| formula | symmetry | case | functional | remark | highest Γ-point phonon frequency [cm^-1] | measured |
|---|---|---|---|---|---|---|
| RbMgCrCl₆ | P312 | - | PET-OMat-S (machine-learned potential) | without LO-TO splitting | 338 | - |
| B2 HfRu | - | +3% strain applied along the [111] axis | PET-MAD-S 1.6 (machine-learned potential) | without LO-TO splitting | 158 | - |
| KIrSe₂ | R3̄m | - | PBEsol | without LO-TO splitting | 220 | - |
| La3Hg3Sb4 | I-43d | - | PET-OMat-S (machine-learned potential) | without LO-TO splitting | 128 | - |
| Ti2WMoC4 | C2/m | - | PBEsol | without LO-TO splitting | 727 | - |
| Sr₂In₆Ge | P3̄m1 | - | MACE-MPA-0 (machine-learned potential) | without LO-TO splitting | 128 | - |
| TiCu₂Al | P4/mmm | - | r²SCAN | without LO-TO splitting | 293 | - |
| HfZr₄Zn | P4/mmm | - | PET-OMat-S (machine-learned potential) | without LO-TO splitting | 180 | - |
| tetragonal germanium dioxide | - | +1% [100] uniaxial strain, lateral dimensions fixed | PBEsol | without LO-TO splitting | 805 | unstrained GeO2 (rutile-type, P42/mnm): highest zone-centre phonon 873 cm⁻¹ (300 K, micro-Raman spectroscopy) |
| W₂MoCo | R3̄m | - | MACE-MPA-0 (machine-learned potential) | without LO-TO splitting | 196 | - |
| B₂NP | Pmma | - | PET-MAD-S 1.6+D3(BJ) (machine-learned potential) | without LO-TO splitting | 1258 | - |
| americium triiodide | P6₃/m | - | PBEsol | without LO-TO splitting | 109 | - |
| BeCdGe₂As₄ | I4̄ | - | MACE-MPA-0 (machine-learned potential) | without LO-TO splitting | 450 | - |
| Pt₃FePdNi₃ | P4mm | - | MACE-MPA-0 (machine-learned potential) | without LO-TO splitting | 241 | - |
| Sc₅Au₃ | P4/mmm | - | MACE-MPA-0 (machine-learned potential) | without LO-TO splitting | 171 | - |
| Hf₂FeCo₂ | Immm | - | SevenNet-l3i5 (machine-learned potential) | without LO-TO splitting | 271 | - |
| Rh5Zn4Al | P4/mmm | - | PBEsol | without LO-TO splitting | 342 | - |
| Zr₅Ni₂Rh | P4̄m2 | - | SevenNet-0 (machine-learned potential) | without LO-TO splitting | 233 | - |
| PbMgSn₂S₄ | Cmmm | - | MACE-MPA-0 (machine-learned potential) | without LO-TO splitting | 260 | - |
| CdHg₄Se₂Te₃ | C2/m | - | SevenNet-0 (machine-learned potential) | without LO-TO splitting | 127 | - |
| KCaHf₂O₆ | Cmmm | - | SevenNet-0 (machine-learned potential) | without LO-TO splitting | 705 | - |
| PtIrCu2Al2 | Fmm2 | - | PET-OMat-S (machine-learned potential) | without LO-TO splitting | 393 | - |
| Mn₆AlGe | P6̄m2 | - | MACE-MPA-0 (machine-learned potential) | not the ground state; without LO-TO splitting | 295 | - |
| CSe2 | P42/mnm | at 1 GPa | rVV10 | without LO-TO splitting | 1229 | - |